Calculated properties

Crystal	Space group	Case	Theory	Remark	Result	lab value
Ru2IrAg	Pmmm	-	DFT (PBEsol)	-	lattice constant a 2.690 Å; lattice constant b 3.851 Å; lattice constant c 5.523 Å; density 14.57 g/cm³; mean distance to the nearest neighbour 2.620 Å	-
wurtzite CdS	P6₃mc, No. 186	uniaxially strained by -2.25% along [1-100], zero transverse strain	Stillinger-Weber (force field)	without LO-TO splitting	highest zone-center phonon 391 cm⁻¹	CdS (F-43m): highest zone-centre phonon = 246 cm⁻¹ (film, 4.1 nm, 100 K, in situ resonant Raman)